Calculated properties

AuCu5Sn6 [P-3m1], +1.5% strain applied along the [0001] axis / PET-OMat-S (machine-learned potential) / volume 20.2 Å³ per atom
ScKH2F2 [R3m] / rev-vdW-DF2 / volume 13.7 Å³ per atom
CsCl-type caesium iodide, -3.6% (110) biaxial strain / PBE / volume 48.6 Å³ per atom; vs expt.: unstrained CsI (Pm-3m): volume 47.62 Å³/atom (diffraction)
HgZnSSe [R3m], +3% biaxial strain in the (0001) plane / LDA / volume 24.0 Å³ per atom
InBAl2P4 [Pmm2] / PBEsol / volume 18.9 Å³ per atom
In4PAs3 [Amm2] / PBEsol+D3(BJ) / volume 26.7 Å³ per atom
CoGa3 [P42/mnm] / PET-OMat-S (machine-learned potential) / volume 16.0 Å³ per atom; vs expt.: volume 15.33 Å³/atom (diffraction)
Cd5ZnS6 [R3], -2% (0001) biaxial strain / PBEsol / volume 23.2 Å³ per atom
CaPd2Ge2 [I4/mmm], pressure: 8 GPa / LDA / volume 16.7 Å³ per atom
Ta3NbO10 [Cm], -1.5% (100) biaxial strain / PET-OMat-S (machine-learned potential) / volume 14.0 Å³ per atom
NaNbO3 [R3m], +1.2% biaxial strain in the (11-20) plane / PET-OMat-S (machine-learned potential) / volume 13.3 Å³ per atom; vs expt.: unstrained NaNbO3 (Pbcm): volume 11.92 Å³/atom (diffraction)
Al4P2AsSb [Amm2] / PBEsol+D3(BJ) / volume 22.5 Å³ per atom